Simulation summary

## antiperovskite Ni3CdN
PBEsol+DMFT at 600 K with a fixed double counting, paramagnetic results
DMFT-calculated electronic gap of the paramagnet: 0.0 eV
DMFT mass renormalization: 1.47
Sommerfeld coefficient γ per formula unit from DMFT: 10.1 mJ/(mol K²)
maximum DMFT instantaneous local moment √⟨m_z²⟩: 1.01 μ_B
largest persistent on-site moment along one axis in the paramagnetic DMFT solution: 0.10 μ_B

## Ba2ZnO3 (Pnma)
r2SCAN results
density: 6.26 g cm⁻³
E_hull (compound itself excluded from the hull): 26 meV/atom
atomisation energy per atom: 4.77 eV atom⁻¹

## MgCdTe2 (P-4m2)
r2SCAN+rVV10 results
ΔE_f: -0.77 eV atom⁻¹

## K2NaAlO3(1 1 -1) surface (C2/m)
r2SCAN results
IP: 3.51 eV

## BaCaP4O12(1 0 -2) surface (P2_1/c)
r2SCAN+rVV10 results
surface energy: 0.71 J/m2

## KMgAs (P4/nmm)
diffusion Monte Carlo on cohesion (with LDA's fixed nodes, against r2SCAN) results
ΔE_coh (DMC − DFT): -0.05 eV atom⁻¹

## Bi2O5 (C2/c)
r2SCAN results
net magnetic moment μ: 0.00 μB per atom

## Al2CS (R-3m)
r2SCAN+rVV10 results
rigidity modulus: 36 GPa
Young's modulus: 91 GPa

## As2TeSe2 (C2/m)
r2SCAN+rVV10 results
bulk modulus B_0: 27 GPa

## ScAl(BO3)2 (R-3)
HSE06 results
calculated smallest direct gap: 6.75 eV

## ZrNiPb (F-43m)
r2SCAN results
atomic volume: 19.8 Å^3/atom

## Th2TiAl3 (R-3m)
r2SCAN results
net magnetic moment μ: 0.00 μB per atom

## Fe3GaAl2(1 0 3) surface (Pmmm)
r2SCAN results
surface energy: 1.93 J/m2

## Y3Cu(0 1 1) surface (Pnma)
r2SCAN results
work function: 3.19 eV

## perovskite potassium zinc trifluoride
r2SCAN results
ΔE_f: -2.84 eV atom⁻¹

## Cr8O21 (P-1)
r2SCAN+U results
calculated electronic band gap: 1.50 eV

## Fe2CoAl (Immm)
r2SCAN results
rigidity modulus: 94 GPa
Young's modulus: 235 GPa

## MnVTe3(0001) surface (P-31c)
r2SCAN results
work function: 4.55 eV

## Ca2TeO5 (C2/c)
the RPA on the volume (on r2SCAN's orbitals) results
RPA atomic volume: 13.25 Å^3/atom

## Ga2Se5 (C2/m)
vdW-DF3-opt2 results
density: 5.15 g cm⁻³
E_hull (compound itself excluded from the hull): 19 meV/atom

## Tm3Mn3Ga2Si (P-62m)
r2SCAN results
remark: 4f moments left out
largest local moment: 3.79 μ_B
magnetization: 0.00 T
absolute DOS spin polarization at E_F: 0.00 %
lowest energy among non-FM spin configurations, referenced to FM: -144 meV per magnetic atom

## ZrNbSn (I4/mmm)
r2SCAN results
atomic volume: 21.2 Å^3/atom

## CNS2F5 (P-1)
the RPA on formation and cohesion (on r2SCAN's orbitals) results
cohesive energy in the random-phase approximation: 3.22 eV atom⁻¹
E_f (RPA): -0.89 eV atom⁻¹

## Zr3Cr2Ga6(0 2 1) surface (Pmmn)
PBEsol results
surface energy: 1.96 J/m2

## rock-salt barium monoselenide
AFQMC on cohesion (with the RPA's size correction) results
atomisation energy per atom calculated with AFQMC: 4.63 eV atom⁻¹
correlation fraction of the cohesive energy (E_coh^corr/E_coh): 28 %
experiment: cohesive energy = 800 kJ/mol (heats of formation)

## Pb6S5 (C2/m)
HSE06 results
calculated electronic band gap: 0.00 eV

## Zn3CrN4(0 1 0) surface (Pmn2_1), spin polarization neglected
r2SCAN results
IP: 5.23 eV

## tripotassium arsenide (P6_3/mmc)
r2SCAN+rVV10 results
ΔE_f: -0.47 eV atom⁻¹
experiment: formation enthalpy = -186.2 kJ/mol, or -0.4825 eV/atom (298 K)

## scheelite-type scandium orthovanadate
r2SCANh results
calculated smallest direct gap: 3.72 eV
density: 4.28 g cm⁻³
E_hull (compound itself excluded from the hull): 26 meV/atom
experiment: ScVO4 (I41/amd): optical gap = 3.49 eV (77 K, lowest band of the luminescence excitation spectrum), density = 3600 kg/m³

## Ba2Mg3H10 (C2/m)
r2SCAN results
density: 3.13 g cm⁻³
E_hull (compound itself excluded from the hull): -2 meV/atom
atomisation energy per atom: 2.64 eV atom⁻¹

## wurtzite magnesium telluride
HSE06 results
calculated smallest direct gap: 3.31 eV
experiment: band gap = 3.49 eV (β, wurtzite, direct)

## Ga2O3 (Cc)
HSE06 results
calculated smallest direct gap: 3.97 eV
density: 4.41 g cm⁻³
E_hull (compound itself excluded from the hull): 95 meV/atom
experiment: Ga2O3 (α (corundum), R-3c): density = 6.4762 g/cm³ (297 K, X-ray density); Ga2O3 (β, C2/m): smallest direct gap = 4.9 eV (ARPES)